Calculated properties

Calculations on Mo$_5$N$_6$Zr in C2/m, no. 12 with r²SCAN yield a density of states within about 0.4 eV of the Fermi level of 0.378 states/eV per atom.

Calculations on ordered Ga$_{0.25}$Al$_{0.75}$N in Cm, no. 8 with SCAN yield an electron effective mass of 0.28 electron masses.

Calculations on As$_2$GdSb$_2$Sr$_2$ in Fdd2, no. 43 with PBE+U yield a volume of 30.2 Å³ per atom.

With CHGNet 0.3.0 (machine-learned potential), we obtain for Ce$_2$S$_5$Sn in Pbam, no. 55 (remark: doubtful: it relaxed to a cell whose proportions differ from the given one's by over 8%) a volume of 22.4 Å³ per atom.

Calculations on zirconium diphosphide in P6/mmm, no. 191 with optB88-vdW yield a volume of 16.8 Å³ per atom. As measured, ZrP2 (Pnma) has a volume of 16.69 Å³/atom (diffraction).

Calculations on AuLi$_2$P in P6$_3$/mmc, no. 194 (under biaxial strain of +2.4% in the (0001) plane) with PBE+D4 yield a theoretical band gap of 0.00 eV.

Calculations on TaCr4C5 in R-3m (spins alternating (11-20) planes) with GGA-PBE yield a density of states within about 0.4 eV of the Fermi level of 0.726 states/eV per atom and a largest spin moment on one atom of 1.057 μB.

Calculations on ordered Mg$_{0.5}$Zn$_{0.5}$Te in P3m1, no. 156 (+2.4% biaxial strain in (0001), no Poisson relaxation) with HSE06@PBE yield a theoretical band gap of 2.06 eV.

With HSE, we obtain for a two-dimensional (2D) nanosheet of lithium tetrachlorogallate a theoretical smallest direct gap of 4.816 eV.

Calculations on beta-Fe$_2$O$_5$P (under biaxial strain of -2% in the (001) plane) with GGA-PBEsol yield a magnetic moment of 0.00 μB per atom.

With EAM (force field), we obtain for Co$_2$Fe$_3$Ni$_7$ in Pmmm, no. 47 a lowest optical phonon at the zone centre (negative if imaginary) of 106.7 cm⁻¹.

Calculations on CdMgS$_8$Zn$_6$ in P$\bar{4}$2m, no. 111 with r²SCAN (remark: doubtful: it includes the strain energy of another functional's geometry) yield a formation energy of -1.03 eV per atom.

With r²SCAN, we obtain for Mg$_3$Sr in P6$_3$/mmc, no. 194 (+2.25% biaxial strain in (0001), no Poisson relaxation) a density of states within about 0.2 eV of the Fermi level of 0.635 states/eV per atom and a mean in-plane stress, positive in tension of 1.048 GPa.

Calculations on elemental silver in Fm$\bar{3}$m, no. 225 with GGA-PBE yield a bulk modulus of 93 GPa. In experiments on it, the bulk modulus is 103.6 GPa (single crystal, from (C11+2C12)/3, ultrasonic).

With GGA-PBE, we obtain for ordered Hf$_{0.75}$Zr$_{0.25}$O$_2$ in Amm2, no. 38 (remark: doubtful) a hole mass (harmonic mean over directions) of 1.216 m_e.

With GGA-PBE, we obtain for BaO$_6$Ru$_2$Sr in P4/mmm, no. 123 (remark: doubtful) a largest spin moment on one atom of 1.280 μB.

With GGA-PBE, we obtain for Heusler MgNi$_2$Sn a lattice constant a of 6.180 Å, a density of 7.328 g/cm³ and a mean distance to the nearest neighbour of 2.676 Å. Experiment gives it a = 6.1 Å (L2_1).

Calculations on AgLuP$_2$Zn in P3m1, no. 156 with GW (G0W0@PBE) (remark: doubtful) yield a theoretical smallest direct gap of 1.133 eV.

With r²SCAN, we obtain for CrFe$_2$O$_8$Si$_2$ in P$\bar{1}$, no. 2 a largest spin moment on one atom of 4.030 μB.

With PET-MAD-S 1.6+D3(BJ) (machine-learned potential), we obtain for a two-dimensional (2D) nanosheet of zirconium diselenide (+6% in-plane uniaxial strain perpendicular to the shortest lattice vector) an energy relative to the unstrained cell of 29.69 meV/atom and a uniaxial stress, positive in tension of 3.716 N/m.

With GGA-PBEsol, we obtain for Al$_3$Cu$_3$Ir$_2$ in C2/m, no. 12 a formation energy of -0.42 eV per atom.

With r²SCAN, we obtain for CaCdHg6S8 in P-42m a volume of 26.7 Å³ per atom.

Calculations on Li$_2$NbO$_6$Ta in P4/m, no. 83 (external pressure of 4 GPa) with GGA-PBEsol yield a change in volume of -2.442 %.

With GGA-PBEsol, we obtain for GeSb2Te4 in I-4m2 a volume of 30.7 Å³ per atom.

Calculations on Sr4MoVO8 in Cmmm with r²SCAN yield a magnetic moment of 0.21 μB per atom.

Calculations on ordered Sn$_{0.375}$Ge$_{0.625}$ in P3m1, no. 156 with GGA-PBEsol yield a volume of 27.1 Å³ per atom.

With GGA-PBEsol, we obtain for CaMgMo$_2$Se$_8$ in I$\bar{4}$, no. 82 a density of 4.863 g/cm³, a mean distance to the nearest neighbour of 2.417 Å, a lattice constant a of 6.181 Å, a lattice constant c of 15.87 Å and a mean distance from the Mo site to its 4 nearest neighbours of 2.325 Å.

Calculations on Ni$_3$PdPt$_2$Si$_2$ in Pm, no. 6 with GGA-PBE (remark: doubtful: it includes the strain energy of another functional's geometry) yield a formation energy of -0.45 eV per atom.

Calculations on As$_2$CSe$_5$Si in P3m1, no. 156 with rev-vdW-DF2 yield a theoretical band gap of 0.00 eV.

Calculations on HfO$_6$Sr$_2$Zr in Pmm2, no. 25 with GGA-PBEsol yield a longest distance from O to its first shell of neighbours of 2.133 Å.

With PET-OMat-S (machine-learned potential), we obtain for Hf$_2$MoN$_4$W in P4mm, no. 99 a formation energy of -0.96 eV per atom.

Calculations on ordered In$_{0.5}$Ga$_{0.5}$N in Pmc2$_1$, no. 26 with LDA yield a volume of 13.1 Å³ per atom.